{"compound": "HgCd4S2Te3", "space_group": "R3m", "method": "DFT-PBEsol", "atomic volume [Å³/atom]": 30.3}
{"compound": "YZnSn", "space_group": "P63/mmc", "method": "DFT-HSE06", "N(E) within ~0.2 eV of EF [states/eV per atom]": 0.410}
{"compound": "triclinic C10H10FeN4O10", "space_group": "P-1", "system": "under 1.5 GPa", "method": "optB88-vdW", "total magnetic moment per atom [μB/atom]": 0.11}
{"compound": "orthorhombic La4RhZn3", "space_group": "Pmm2", "method": "DFT-PBEsol", "softest optical mode frequency at q = 0 (negative if unstable) [cm⁻¹]": 14.36}
{"compound": "rhombohedral Sc4CoCu2Ga", "space_group": "R-3m", "system": "+1.2% equibiaxial strain in (10-10)", "method": "DFT-r2SCAN", "N(E) within ~0.2 eV of EF [states/eV per atom]": 0.590, "ΔE vs. the undeformed cell [meV per atom]": 2.520, "mean in-plane stress σ∥ (positive = tensile) [GPa]": 1.972}
{"compound": "rhombohedral CdS (cadmium sulfide)", "space_group": "R3m", "method": "PET-OMat-S+D3(BJ) (machine-learned potential)", "atomic volume [Å³/atom]": 25.2, "experiment": "CdS (F-43m): volume = 24.81 Å³/atom (diffraction)"}
{"compound": "trigonal Cu7Ag2", "space_group": "P-31m", "system": "sheared by +3% between the [0001] and [1-100] axes", "method": "MACE-MPA-0 (machine-learned potential)", "ΔE vs. the undeformed cell [meV per atom]": 1.372, "τ_shear [GPa]": 1.086}
{"compound": "triclinic C42H24N16Te2", "space_group": "P-1", "method": "optB86b-vdW", "remark": "doubtful: it includes the strain energy of another functional's geometry", "heat of formation [eV atom⁻¹]": 0.18}
{"compound": "monoclinic Cd4Sn2S3Se3", "space_group": "Cm", "method": "DFT-PBEsol", "softest optical mode frequency at q = 0 (negative if unstable) [cm⁻¹]": 43.91}
{"compound": "orthorhombic Au4CuGa", "space_group": "Cmmm", "method": "MS-PBEl", "atomic volume [Å³/atom]": 15.8}
{"compound": "tetragonal Ca5Al4Sn", "space_group": "P4/mmm", "method": "MACE-MPA-0 (machine-learned potential)", "heat of formation [eV atom⁻¹]": -0.28}
{"compound": "C2Cl4N3As", "space_group": "Cmcm", "method": "HSE06+D3(BJ)", "computed VBM–CBM gap [eV]": 4.23}
{"compound": "sillimanite (Al2SiO5)", "space_group": "Pnma", "method": "HLE17", "computed lowest direct band-gap energy E_dir [eV]": 6.354, "experiment": "band gap = 9.1 eV (single crystal, XPS valence edge plus core-level electron energy loss onset)"}
{"compound": "hexagonal Nb6FeSb2", "space_group": "P-62m", "method": "DFT-HSE06", "remark": "doubtful: the reference from which the result counts may be unsound", "heat of formation [eV atom⁻¹]": -0.09}
{"compound": "trigonal ScBiH2ClI3", "space_group": "P3m1", "system": "using the YScH2ClI3 cell parameters", "method": "rVV10", "computed VBM–CBM gap [eV]": 0.68}
{"compound": "tetragonal Fe2InSi", "space_group": "P4/mmm", "system": "ferromagnetic (100) planes stacked antiferromagnetically", "method": "PBEsol+SOC", "total magnetic moment per atom [μB/atom]": 0.00}
{"compound": "rhombohedral Rh4CoSi2", "space_group": "R-3m", "method": "MACE-MPA-0 (machine-learned potential)", "atomic volume [Å³/atom]": 13.7}
{"compound": "monoclinic Ga7Ge5", "space_group": "Cm", "method": "PET-OMAD-S (machine-learned potential)", "remark": "doubtful", "atomic volume [Å³/atom]": 18.0}
{"compound": "tetragonal Ni7AlGe2", "space_group": "I4/mmm", "method": "BEEF-vdW", "atomic volume [Å³/atom]": 12.9}
{"compound": "monoclinic Fe10InSn", "space_group": "C2/m", "method": "DFT-r2SCAN", "atomic volume [Å³/atom]": 13.2}
{"compound": "triclinic ordered Zr0.5Ti0.5Se3", "space_group": "P-1", "method": "DFT (LDA)", "remark": "doubtful: the gap is so narrow that the bands may be crossed or inverted", "computed lowest direct band-gap energy E_dir [eV]": 0.250}
{"compound": "tetragonal VCuSn2", "space_group": "P4/mmm", "method": "N12", "remark": "not the ground state; doubtful", "N(E) within ~0.2 eV of EF [states/eV per atom]": 0.914, "average band velocity magnitude at EF [10⁵ m/s]": 3.750, "Hill shear modulus [GPa]": 21.49, "modulus of elasticity (Hill average) [GPa]": 60.42, "elastic stiffness constant C11 [GPa]": 140.1, "elastic stiffness constant C12 [GPa]": 76.16}
{"compound": "tetragonal FeIr2Ga3", "space_group": "P4/mmm", "method": "PET-OMat-S (machine-learned potential)", "heat of formation [eV atom⁻¹]": -0.28}
{"compound": "Ga3AlTeSe3", "space_group": "P3m1", "system": "at 2 GPa", "method": "rev-vdW-DF2", "conduction-band effective mass [m₀]": 0.38}